strontium gold hydride Sr₃AuH₅ [Cmcm] by DFT (r2SCAN) -> formation energy -0.61 eV/atom
lithium titanium ruthenium silicide LiTi₂Ru₃Si₃ [Amm2] by DFT-PBEsol -> volume 13.5 Å³/atom
BaIr2P2 [I4/mmm], (001) surface by DFT (r2SCAN) -> surface energy 0.67 J/m2
GaSc[Ir(CN)₆]2 framework by our DFT code (PBE-D3) -> stiffness under even strain 40.1 GPa, binding of H2O 31.9 kJ/mol, density 2.34 g/cm³
thallium zinc gallium sulfide Tl₂Zn₃Ga₄S₁₂ [I4̄], (100) face, atoms: as cut by r2SCAN+rVV10 -> semilocal ionisation energy 6.99 eV, semilocal electron affinity 5.18 eV
calcium dysprosium silicide CaDySi [Pnma], (001) face by DFT (r2SCAN) -> work function 2.96 eV
ScAl₃SiC₄ [P3m1] by DFT (r2SCAN) -> volume 11.3 Å³/atom
matlockite-type calcium hydride chloride by DFT (r2SCAN) -> formation energy -1.75 eV/atom; vs experiment: formation enthalpy -504.2 kJ/mol (at 298 K)
yttrium actinium sulfide YAcS₂ [R3̄m] by DFT (r2SCAN) -> net magnetic moment 0.00 μB/atom
solid solution of 45 mol% MgTe in ZnTe, N-doped at a level of 10^16 cm⁻³, after growth at 1000 °C with anion share 0.3 by VASP (PBEsol with hybrid band edges) -> log10 of the holes per cm³ 15.91, log10 of the compensating charge per cm³ 14.98, supersaturation -0.358 eV
4H-SiC, doped with 10^19.1 cm⁻³ B, grown at 1550 °C with anion share 1 and 10^−1 bar of hydrogen by our DFT code (r2SCAN) (remark: hydrogen from H2 or its compound with the anion, whichever gives it the lower chemical potential) -> log10 of the holes per cm³ 18.30, log10 of the solubility per cm³ 18.88, supersaturation 0.152 eV
barium palladium hydride BaPdH₂ [P4/mmm] by DFT (r2SCAN) -> density 6.62 g/cm³, energy above competing phases 41 meV/atom, cohesive energy 3.25 eV/atom, states at Fermi level 0.20 per eV per atom
lutetium iron germanide LuFe₄Ge₂ [Pnnm] by DFT (r2SCAN) -> density 8.82 g/cm³, energy above competing phases 28 meV/atom, cohesive energy 4.67 eV/atom, states at Fermi level 0.45 per eV per atom
ThBeAsN [P4/nmm] by HSE06+D3 -> net magnetic moment 0.00 μB/atom
lithium iron oxide Li₃FeO₄ [Cmmm] by r2SCAN+U -> formation energy -1.73 eV/atom
Rb₂Si₃B₂O₁₀ [I2₁2₁2₁] by DFT (r2SCAN) -> density 3.26 g/cm³, energy above competing phases 22 meV/atom, cohesive energy 6.10 eV/atom